| crystal | symmetry | system | method | calculated least direct gap [eV] | measured |
|---|---|---|---|---|---|
| orthorhombic PdSe₂ | - | r²SCAN-relaxed geometry | r²SCAN0 | 2.34 | - |
| Cd1 Ge1 Li2 S4 | Pmn2₁ | r²SCAN-relaxed geometry | DD-r²SCANH with spin-orbit coupling | 4.21 | band gap = 3.15 eV |
| scheelite SrWO4 | I41/a | on the r2SCAN structure | G₀W₀@r²SCAN | 7.16 | - |
| Ba3Bi2TeO9 | P-3c1 | - | r²SCAN+rVV10 | 2.68 | - |
| Cs3Nb2AsSe11 | Cc | - | BEEF-vdW | 1.30 | - |
| F2 S3 Sn1 Sr2 | Pnma | r²SCAN-relaxed geometry | DD-r²SCANH with spin-orbit coupling | 4.06 | - |
| chalcopyrite-type ZnSnSb₂ | - | - | HSE06+D3 | 0.78 | band gap = 0.4 eV |
| Cu4O3 | I41/amd | on the r2SCAN structure | B3LYP | 2.63 | Cu4O3 (paramelaconite, I41/amd): smallest direct gap = 1.37 eV (film, 300 K, UV-Vis-NIR transmission and reflectance) |